Computed values

Calculations on rutile-type iridium(IV) oxide with MS2 yield a total magnetic moment per atom of 0.00 Bohr magnetons per atom.
With r²SCAN+D4, we obtain for tetragonal potassium hyperoxide a total magnetic moment per atom of 0.33 Bohr magnetons per atom.
Calculations on hcp scandium with optB88-vdW yield a total magnetic moment per atom of 0.00 Bohr magnetons per atom.
Calculations on YGa (Cmcm) with DFT-r2SCAN yield a total magnetic moment per atom of 0.12 Bohr magnetons per atom.
In the lab, FeSi (phase not stated) shows a saturation moment per atom of 0.1 μB (5 K, disordered alloy, per Fe atom, magnetisation measurements). With MS2, we obtain for ε-FeSi (P213) a total magnetic moment per atom of 0.00 Bohr magnetons per atom.
Calculations on columbite nickel(II) niobate with PBE+U yield a total magnetic moment per atom of 0.22 Bohr magnetons per atom.
With BEEF-vdW, we obtain for Pb<sub>3</sub>Y<sub>5</sub> (P6<sub>3</sub>/mcm) a total magnetic moment per atom of 0.00 Bohr magnetons per atom.
With MS2, we obtain for C14 Cr<sub>2</sub>Ti (P6<sub>3</sub>/mmc) a total magnetic moment per atom of 0.00 Bohr magnetons per atom.
With DFT (LDA), we obtain for nickelous sulfate (Cmcm) (remark: in its own antiferromagnetic order) a total magnetic moment per atom of 0.00 Bohr magnetons per atom.
Calculations on BaDy2CuO5 (Pnma) with DFT-r2SCAN (remark: in its own antiferromagnetic order; 4f moments left out) yield a total magnetic moment per atom of 0.00 Bohr magnetons per atom.
When CrTe2 (P-3m1) is measured, the saturation moment per atom is 0.7 μB (magnetisation). With r²SCAN+D3, we obtain for 1T-chromium ditelluride (remark: D3 may have made this false) a total magnetic moment per atom of 0.85 Bohr magnetons per atom.
With DFT-HSE06, we obtain for iridium a total magnetic moment per atom of 0.00 Bohr magnetons per atom.
With optB86b-vdW, we obtain for Cr<sub>2</sub>K<sub>3</sub>P<sub>3</sub>S<sub>12</sub> (P2<sub>1</sub>/c) (remark: it relaxed far from the starting structure; in its own antiferromagnetic order) a total magnetic moment per atom of 0.00 Bohr magnetons per atom.
With DFT-PBEsol, we obtain for D022 vanadium trialuminide (I4/mmm) a total magnetic moment per atom of 0.00 Bohr magnetons per atom.
Measurements on Cs2CuCl4 (I4/mmm) find a saturation moment per atom of 0.1457 μB (along c, 2 K, magnetometry). Calculations on caesium tetrachlorocuprate (Pnma) with r²SCANh yield a total magnetic moment per atom of 0.14 Bohr magnetons per atom.
With AM05, we obtain for MoPt2-type Pt<sub>2</sub>V a total magnetic moment per atom of 0.00 Bohr magnetons per atom.
With DFT-PBEsol, we obtain for TiRh (P4/mmm) a total magnetic moment per atom of 0.00 Bohr magnetons per atom.
In experiments on SnMnCo2 (Fm-3m), the saturation moment per atom is 1.27 μB (saturation magnetisation). With PBE+D3, we obtain for Heusler SnMnCo<sub>2</sub> a total magnetic moment per atom of 1.25 Bohr magnetons per atom.
With DFT (LDA), we obtain for iron(II) pyroborate (P-1) (remark: in its own antiferromagnetic order) a total magnetic moment per atom of 0.00 Bohr magnetons per atom.
Calculations on niobium iron antimonide (F-43m) with r²SCAN+D3 yield a total magnetic moment per atom of 0.00 Bohr magnetons per atom.
Experiment gives ZnCr2S4 (Fd-3m) a saturation moment per atom of 0.8571 μB (single crystal, in a saturating field, 1.5 K, pulsed-field magnetisation). With DFT-PBE, we obtain for spinel zinc thiochromite (Fd-3m) (remark: in its own antiferromagnetic order) a total magnetic moment per atom of 0.00 Bohr magnetons per atom.
With DFT-PBE, we obtain for L12 Pt<sub>3</sub>Tm (remark: 4f moments left out) a total magnetic moment per atom of 0.00 Bohr magnetons per atom.
As measured, V4GaS8 (F-43m) has a saturation moment per atom of 0.062 μB. With DFT-r2SCAN, we obtain for V<sub>4</sub>GaS<sub>8</sub> (F-43m) a total magnetic moment per atom of 0.38 Bohr magnetons per atom.
Calculations on Mo<sub>10</sub>K<sub>3</sub>O<sub>30</sub> (C2/m) with vdW-DF-cx yield a total magnetic moment per atom of 0.00 Bohr magnetons per atom.
With DFT-r2SCAN, we obtain for corundum-type Nb<sub>2</sub>Co<sub>4</sub>O<sub>9</sub> (remark: in its own antiferromagnetic order) a total magnetic moment per atom of 0.00 Bohr magnetons per atom.
With DFT-PBEsol, we obtain for body-centered cubic vanadium metal a total magnetic moment per atom of 0.00 Bohr magnetons per atom.
Calculations on pyrite-type rhodium diselenide (Pa-3) with r²SCANh yield a total magnetic moment per atom of 0.33 Bohr magnetons per atom.
In the lab, ZnCr2Se4 (Fd-3m) shows a saturation moment per atom of 0.82 μB (spinel, in a saturating field, 5 K, magnetometry). With PBE+U, we obtain for ZnCr2Se4 (Fd-3m) a total magnetic moment per atom of 0.86 Bohr magnetons per atom.
Calculations on Mn<sub>2</sub>Ta (P6<sub>3</sub>/mmc) with SCAN (remark: in its own antiferromagnetic order) yield a total magnetic moment per atom of 0.00 Bohr magnetons per atom.
Calculations on pyrite-type ruthenia with PBE0 (remark: in its own antiferromagnetic order) yield a total magnetic moment per atom of 0.00 Bohr magnetons per atom.
With r²SCAN+D3, we obtain for gillespite (FeBaSi<sub>4</sub>O<sub>10</sub>) (remark: D3 may have made this false; in its own antiferromagnetic order) a total magnetic moment per atom of 0.00 Bohr magnetons per atom.
Calculations on orthorhombic heptachromium tricarbide with DFT-r2SCAN (remark: in its own antiferromagnetic order) yield a total magnetic moment per atom of 0.00 Bohr magnetons per atom.